With DFT-HSE06, we obtain for Ba(IO3)2·H2O in C2/c a lattice constant a of 13.406 Å, a lattice constant b of 8.176 Å, a lattice constant c of 8.989 Å and a cell angle β of 131.41 degrees. When Ba(IO3)2·H2O (C2/c) is measured, b = 7.981 Å (single crystal, 295 K, single-crystal X-ray diffraction, on the paper's own axes).
With vdW-DF3-opt2, we obtain for tetragonal Cd₃P₂ a lattice constant a of 8.778 Å and a lattice constant c of 12.328 Å. In the lab, it shows a = 8.76, c = 12.3 Å (Zn3P2 type).